DFT (r2SCAN) gives cubic Ba2TiSnO6 (Fm-3m, no. 225) a theoretical electronic band gap of 3.4 eV.
PBE+D3 predicts that rock-salt AgF (Fm-3m, no. 225) has a theoretical electronic band gap of 0.0 eV. As measured, it has a band gap of 2.8 eV (4.8 K).
hybrid DFT (HSE06) predicts that rhombohedral ordered AlP0.5Sb0.5 (R3m, no. 160) (on the lattice of Ga2PSb) has a theoretical electronic band gap of 1.2 eV.
DFT-LDA predicts that monoclinic ordered Ge0.5Si0.5O2 (C2, no. 5) (-1% uniaxial strain along [001]) has a theoretical electronic band gap of 4.0 eV.
DFT (PBEsol) predicts that Hf6CN5 (P-3m1) (+1% uniaxial strain along [1-100], other dimensions held) has a theoretical electronic band gap of 0.0 eV.
DFT (PBEsol) gives monoclinic Mg2ZnO3 (C2/m, no. 12) (-2% biaxial strain in the (001) plane) a theoretical electronic band gap of 2.7 eV.
PBE+rVV10L gives orthorhombic VNbO4 (Cmmm, no. 65) (+3% biaxial strain in the (010) plane) a theoretical electronic band gap of 0.0 eV.
DFT (PBEsol) gives orthorhombic NbIr (Pmma, no. 51) (on the lattice of WIr) a theoretical electronic band gap of 0.0 eV. Experimentally, unstrained NbIr (phase not stated) has a band gap of 0 eV (a metal, no gap).
PBE+D3(BJ) predicts that tetragonal CuI (+2% uniaxial strain along [110]) has a theoretical electronic band gap of 1.5 eV. In the lab, unstrained CuI (sphalerite, F-43m) shows a band gap of 2.95 eV (298 K, direct).
DFT-LDA predicts that monoclinic ordered Mg0.25Cd0.25Zn0.5O (Pm, no. 6) (-1.6% biaxial strain in the (001) plane) has a theoretical electronic band gap of 0.6 eV.
DFT (PBEsol) predicts that cubic SrI2 (Fm-3m, no. 225) (+3% biaxial strain in the (001) plane) has a theoretical electronic band gap of 2.9 eV.
DFT (PBEsol) gives hexagonal Zr3Al3C5 (P63/mmc, no. 194) (-1.5% biaxial strain in the (10-10) plane) a theoretical electronic band gap of 0.0 eV. In the lab, unstrained Zr3Al3C5 (P63/mmc) shows a band gap of 0 eV (metallic, no gap).
DFT (PBE) gives 2H delafossite CuInO2 a theoretical electronic band gap of 0.3 eV.
DFT (PBEsol) gives monoclinic CuSnAl4O8 (C2/m, no. 12) a theoretical electronic band gap of 0.0 eV.
HSE06@PBE gives trigonal PbSi2C3 (P3m1, no. 156) (at 1.5 GPa) a theoretical electronic band gap of 1.2 eV.
GW (G0W0 from PBEsol) gives CuBS2 (I-42d) (+2.4% biaxial strain in the (001) plane) a theoretical electronic band gap of 2.2 eV. When unstrained CuBS2 (I-42d) is measured, the band gap is 3.61 eV (powder, UV-Vis diffuse reflectance).